Q: What does PBEsol give for Co2NiCu2 (Immm)?
A: The energy of formation is 0.10 eV/atom.

Q: What does PBEsol give for TaWSi4 (C2/m)?
A: The energy of formation is -0.48 eV/atom.

Q: What does PET-MAD-S 1.6 (machine-learned potential) give for LaTiSi2 (Pmn21)?
A: The energy of formation is -0.66 eV/atom.

Experiment gives MgHg2 (I4/mmm) a formation enthalpy of -60.5 kJ/mol (298 K, Knudsen effusion mass spectrometry).
Task: estimate the PBEsol result for MgHg2 (C2/m).
Answer: energy of formation -0.20 eV/atom

Task: estimate the LDA result for CoNiAs2 (Pnnm) (remark: doubtful: it includes the strain energy of another functional's geometry).
Answer: energy of formation -0.33 eV/atom

Task: estimate the PET-OMat-S (machine-learned potential) result for Mo4S3Te4Se (Pm) (remark: doubtful: it includes the strain energy of another functional's geometry).
Answer: energy of formation -0.52 eV/atom

In experiments on MoB2 (P6/mmm), the formation enthalpy is -96.2 kJ/mol, or -0.332 eV/atom (hexagonal, 298 K).
Task: estimate the PET-MAD-S 1.6 (machine-learned potential) result for alpha-MoB2 (P6/mmm).
Answer: energy of formation -0.28 eV/atom

Task: estimate the PBEsol result for Co2InSb (P21).
Answer: energy of formation 0.06 eV/atom

Task: estimate the r2SCAN result for Cs3SnPb2I9 (P-3m1).
Answer: energy of formation -1.27 eV/atom

Task: estimate the r2SCAN result for ordered Hf1.5Zr0.5Mo0.5W0.5N3 (R3).
Answer: energy of formation -1.11 eV/atom

Q: What does MACE-MPA-0+D3(BJ) (machine-learned potential) give for ordered SrHf0.75Zr0.25O3 (P4/m)?
A: The energy of formation is -3.60 eV/atom.

In the lab, RuAl (Pm-3m) shows a formation enthalpy of -109 kJ/mol, or -0.5649 eV/atom (calorimetry).
Task: estimate the LDA result for RuAl (P213).
Answer: energy of formation -0.45 eV/atom

Q: What does PET-OMat-S (machine-learned potential) give for Na3SbSeS3 (R3m)?
A: The energy of formation is -0.76 eV/atom.

Q: What does MACE-MPA-0 (machine-learned potential) give for a sheet of ZrTeSe?
A: The energy of formation is -1.11 eV/atom.

Q: What does LDA give for a sheet of Ta2ZnS4 (P-3m1) (1 monolayer) (remark: doubtful: it includes the strain energy of another functional's geometry)?
A: The energy of formation is -1.03 eV/atom.

Task: estimate the PBEsol result for Si2CGe (P3m1).
Answer: energy of formation 0.34 eV/atom